formula & symmetry & observed & method & remark & result \\
\hline
Ag$_{2}$PdCl$_{6}$ & P$\bar{3}$1m, No. 162 & - & HSE06 hybrid DFT & - & theoretical minimum direct energy gap 1.31 eV \\
TlF & P4/nmm & - & r2SCAN+rVV10 & - & magnetization M 0.00 μ_B/atom \\
K$_{3}$OsNb$_{2}$O$_{9}$ & P$\bar{3}$m1, No. 164 & - & r2SCAN meta-GGA & - & formation energy from the elements -2.34 eV/atom \\
Cs4Ba3Mg10P10 & Immm & - & LAK & - & atomic volume 27.2 Å³/atom \\
LiHfSn & P6$_{3}$/mmc, No. 194 & - & r2SCAN meta-GGA & - & formation energy from the elements -0.39 eV/atom \\
Mo$_{6}$Ir & R$\bar{3}$, No. 148 & - & r2SCAN meta-GGA & - & magnetization M 0.00 μ_B/atom \\
NbC & P-6m2 & NbC (Fm-3m): shear modulus = 198 GPa (room-temperature experiment of Brown et al. 1966), Young's modulus = 488 GPa (room-temperature experiment of Brown et al. 1966) & r2SCAN meta-GGA & - & elastic shear modulus 130 GPa; modulus of elasticity 336 GPa \\
HfMoIr$_{6}$ & Fm$\bar{3}$m, No. 225 & - & r2SCAN meta-GGA & - & atomic volume 14.8 Å³/atom \\
Lu$_{3}$TaO$_{7}$ & P2$_{1}$/c, No. 14 & - & r2SCANh & - & theoretical minimum direct energy gap 5.03 eV; ρ 9.75 g cm⁻³; energy relative to the most stable decomposition products 2 meV/atom \\
Ta$_{2}$BeB$_{6}$ & P6mm, No. 183 & - & r2SCAN meta-GGA & - & formation energy from the elements -0.45 eV/atom \\
FeO & P4$_{2}$/m, No. 84 & FeO (Fm-3m): ordered moment = 4.03 μB (for Fe, for the composition Fe₀.₉₉O, at 8 K, by neutron diffraction, on a powder) & r2SCAN+U & the magnetic order is undecided & maximum atomic magnetic moment μ$_{max}$ 3.43 μB; saturation magnetization 0.00 T \\
LaAlGe & P4$_{2}$mc, No. 105 & - & r2SCAN, from the Fermi surface & - & average unscreened plasma frequency 1.84 eV \\
YbNiSi & Pnma, No. 62 & - & r2SCAN meta-GGA & - & elastic shear modulus 50.2 GPa; modulus of elasticity 130 GPa \\
NbIBr$_{3}$ & Cm, No. 8 & - & r2SCAN+rVV10 & - & formation energy from the elements -0.92 eV/atom \\
LiOsO$_{2}$F$_{2}$ & P2$_{1}$2$_{1}$2, No. 18 & - & a study of an altermagnet's splitting in HSE06 (with r2SCAN's k-mesh correction) & - & average altermagnetic spin splitting (HSE06) 0.145 eV \\
U$_{4}$Ru$_{7}$Ge$_{6}$ & Im$\bar{3}$m, No. 229 & - & r2SCAN meta-GGA & - & atomic volume 17.1 Å³/atom \\
FeCrO$_{2}$(OH)$_{2}$ & P2$_{1}$/c, No. 14 & - & r2SCAN+rVV10 & - & atomic volume 7.8 Å³/atom \\
Cs$_{2}$Hg$_{3}$Te$_{4}$ & Pbcn, No. 60 & - & r2SCAN+rVV10 & - & atomic volume 37.8 Å³/atom \\
RbCoO$_{2}$ & Ama2, No. 40 & - & r2SCAN+U & - & formation energy from the elements -1.37 eV/atom \\
AcCl₂O₂Y & Ima2 & - & r2SCAN meta-GGA & - & magnetization M 0.00 μ_B/atom \\
CmHfTa3C5 & P63mc & - & r2SCAN meta-GGA & - & elastic shear modulus 191.8 GPa; modulus of elasticity 462 GPa \\
MgNi$_{7}$H$_{4}$ & I4/mmm, No. 139 & - & DFT (PBE) & - & atomic volume 8.3 Å³/atom \\
Tl$_{2}$MoO$_{4}$ & C2, No. 5 & - & r2SCAN with spin-orbit coupling & - & r2SCAN spin splitting at the valence band maximum 1 meV; Rashba parameter at the VBM (r2SCAN) 0.04 eV Å; r2SCAN spin splitting at the conduction band minimum 107 meV; r2SCAN VBM valley splitting 0.000 meV \\
Ag$_{3}$SbS$_{3}$ & Cc, No. 9 & - & r2SCAN+rVV10 & - & magnetization M 0.00 μ_B/atom \\
C2H6OSe & P-1 & - & r2SCAN+D4 & - & magnetization M 0.00 μ_B/atom \\
Na$_{5}$Pu$_{3}$O$_{12}$ & R3, No. 146 & - & r2SCAN meta-GGA & - & atomic volume 13.8 Å³/atom \\
MoO(PO4) & P4/n & - & r2SCAN+U & the magnetic order is undecided & maximum atomic magnetic moment μ$_{max}$ 0.43 μB; saturation magnetization 0.14 T; ferromagnetic stabilization energy relative to the lowest competing magnetic order 0.0 meV per magnetic atom \\
Mg3PN & P63/mmc & - & r2SCAN+rVV10 & - & ρ 2.37 g cm⁻³; E$_{coh}$ per atom 3.59 eV/atom \\
NaBa$_{2}$ScO$_{4}$ & P4/mmm, No. 123 & - & HSE06 hybrid DFT & - & theoretical E$_{gap}$ 1.98 eV \\
LiRhIn & Pmmm, No. 47 & - & r2SCAN meta-GGA & - & ρ 6.50 g cm⁻³; energy relative to the most stable decomposition products 110 meV/atom; E$_{coh}$ per atom 3.46 eV/atom; density of states at the Fermi energy 0.27 per eV per atom \\
MnTcBr$_{6}$ & P$\bar{3}$1m, No. 162 & - & r2SCAN+U+rVV10 & - & formation energy from the elements -0.81 eV/atom \\
Sr$_{2}$Mn$_{2}$As$_{2}$O & Pccm, No. 49 & - & r2SCAN meta-GGA & - & maximum atomic magnetic moment μ$_{max}$ 4.02 μB; saturation magnetization 0.00 T; ferromagnetic stabilization energy relative to the lowest competing magnetic order -439 meV per magnetic atom \\